First-principles data

Formula & Space group & Case & observed & Method & Remark & Highest Γ-point phonon frequency [cm⁻¹] \\
\hline
W2Co2CuAl3 & Pmmm & - & - & EAM (force field) & doubtful: it relaxed to a cell whose proportions differ from the given one's by over 8%; without LO-TO splitting & 318 \\
BaPbSn$_2$O$_6$ & No. 38 & - & - & optB88-vdW & without LO-TO splitting & 670 \\
Na$_2$La$_2$O$_3$Se & No. 44 & - & - & MACE-MPA-0 (machine-learned potential) & without LO-TO splitting & 418 \\
NbW$_6$ & No. 69 & - & - & GFN1-xTB (tight binding) & without LO-TO splitting & 281 \\
Lu$_3$InS$_4$ & No. 221 & - & - & PBE & without LO-TO splitting & 244 \\
RbBiF4 & R-3m & on the lattice of KBiF4 & - & PBEsol & without LO-TO splitting & 450 \\
AlIn & No. 123 & +1.5% uniaxial strain along [001] & - & PBE & without LO-TO splitting & 192 \\
NaLiCl$_2$ & No. 123 & -3% biaxial strain in the (001) plane & - & PBE & without LO-TO splitting & 257 \\
tungsten disulfide & - & 2D form, +0.8% biaxial strain in its plane & - & r²SCAN & without LO-TO splitting & 433 \\
Rb2Te & Fm-3m & on the lattice of Rb2Se & - & r²SCAN & without LO-TO splitting & 115 \\
ScPdZnAl & No. 216 & - & - & PBE & without LO-TO splitting & 250 \\
rock salt tantalum carbide & - & - & - & PBE & without LO-TO splitting & 538 \\
LuTaN$_2$F$_2$ & No. 115 & - & - & PBE & without LO-TO splitting & 596 \\
barium ditelluride & No. 140 & +2% biaxial strain in the (001) plane, other dimensions held & - & PBE & without LO-TO splitting & 164 \\
indium phosphide & - & +1% biaxial strain in the (001) plane & unstrained InP (zinc blende, F-43m): highest zone-centre phonon = 302 cm⁻¹ (confocal micro-Raman) & PBEsol & without LO-TO splitting & 296 \\
SrTiO$_2$Se & No. 25 & at 7.5 GPa & - & LDA & without LO-TO splitting & 692 \\
GeBi$_2$S$_2$Te$_2$ & No. 119 & - & - & PBE & without LO-TO splitting & 214 \\
IrPt & No. 123 & - & - & MACE-MPA-0 (machine-learned potential) & without LO-TO splitting & 170 \\
HfV$_3$O$_8$ & No. 8 & - & - & PET-OMat-S (machine-learned potential) & without LO-TO splitting & 870 \\
Ti$_2$CN & No. 123 & - & - & PET-MAD-S 1.6 (machine-learned potential) & without LO-TO splitting & 574 \\
In$_3$GaAs$_2$Sb$_2$ & No. 115 & - & - & MACE-MPA-0+D3(BJ) (machine-learned potential) & without LO-TO splitting & 215 \\
Mg3SbBi & P3m1 & - & - & MACE-MPA-0 (machine-learned potential) & without LO-TO splitting & 220 \\
rock-salt RbCl & Fm-3m & on the lattice of KCl & RbCl (Fm-3m): highest zone-centre phonon = 118 cm⁻¹ (film, far-infrared transmission) & RPBE & without LO-TO splitting & 121 \\
zinc-blende GaSb & F-43m & - & highest zone-centre phonon = 225.6 cm⁻¹ (zinc blende, Raman scattering) & LDA & without LO-TO splitting & 229 \\